Calculated properties

PBEsol run on C40 niobium disilicide (space group P6₂22), (0001) facet, film 8.8 angstroms in thickness finished: vacuum work function = 4.06 eV; vs lab value: NbSi2 (P6222): work function 4.19 eV (298 K)
r2SCAN run on Mo₂Nb (space group Fmmm), (010) facet, film 6.8 angstroms in thickness finished: vacuum work function = 4.70 eV
r2SCAN run on nickel germanide (NiGe), (001) film, ~9 Å thick finished: vacuum work function = 4.62 eV
PBE+D3(BJ) run on gallium (Ga) (space group Cmce), (010) facet, film 11.6 angstroms in thickness finished: vacuum work function = 4.35 eV; vs lab value: Ga (Cmce): work function 4.2 eV
PBEsol run on GeNi₂Si (space group P2₁), (001) facet, film 4.6 angstroms in thickness finished: vacuum work function = 4.65 eV
PBEsol run on chromium metal (Cr), (111) film, around 7 angstroms thick, outermost chromium swapped out for molybdenum finished: vacuum work function = 3.70 eV
PBE run on B2 MnNi, (110) facet, film 8.1 angstroms in thickness finished: vacuum work function = 4.38 eV
PBEsol run on AlNiRuTi (space group P4mm), (110) facet, film 4.3 angstroms in thickness finished: vacuum work function = 4.61 eV
r2SCAN run on CMoTi (space group I4̄m2), (100) facet, film 8.5 angstroms in thickness finished: vacuum work function = 4.00 eV
r2SCAN run on titanium mononitride (TiN), (001) facet, film 16.8 angstroms in thickness finished: vacuum work function = 2.75 eV; vs lab value: TiN (Fm-3m): work function 4.7 eV
PBE+rVV10L+U run on VCrO2Br2, sheet (remark: doubtful: the run may have ended in a false, metastable or unconverged electronic or spin state) finished: vacuum work function = 5.37 eV
r2SCAN run on CaIn₂ (space group P6₃/mmc), (112̄0) facet, film 9.7 angstroms in thickness finished: vacuum work function = 4.09 eV
PBEsol run on L12 Ga₃Lu, (111) facet, film 12.2 angstroms in thickness finished: vacuum work function = 4.15 eV
PBEsol run on LaI (space group P63/mmc), (11-20) surface, 6.0 Å film finished: vacuum work function = 2.28 eV
r²SCAN+SOC run on CoPW (space group Pnma), (001) facet, film 6.7 angstroms in thickness finished: vacuum work function = 4.30 eV
PBEsol run on PdNiGeSi (space group Pmm2), (110) surface, 4.7 Å film finished: vacuum work function = 4.77 eV
PBEsol run on NiAl (space group C2/m), (100) surface, 10.7 Å film finished: vacuum work function = 4.54 eV; vs lab value: NiAl (CsCl structure (B2), Pm-3m): work function 4.81 eV ((110) face, photoemission low-energy cutoff)
PBEsol run on MnP-type palladium monogermanide, (010) facet, film 5.4 angstroms in thickness finished: vacuum work function = 4.51 eV
PBEsol run on CoTiO3 (space group R-3), (0001) surface, 9.2 Å film finished: vacuum work function = 4.78 eV
r2SCAN run on hcp Pb (space group P63/mmc), (0001) surface, 14.6 Å film finished: vacuum work function = 3.82 eV; vs lab value: Pb (phase not stated): work function 4.25 eV (measured in UHV)
PBE run on CoPd (space group R3̄m), (112̄0) facet, film 5.4 angstroms in thickness finished: vacuum work function = 4.53 eV
PBE+D3(BJ) run on LuNbSe₆ (space group Pm), sheet, 1-layer (remark: doubtful) finished: vacuum work function = 5.37 eV
PBEsol run on manganese phosphide (MnP) (space group Pnma), (100) facet, film 7.7 angstroms in thickness finished: vacuum work function = 4.90 eV
r²SCAN+rVV10 run on MoPdS₆Ti (space group Cm), sheet, 3-layer-thick film (remark: doubtful) finished: vacuum work function = 5.81 eV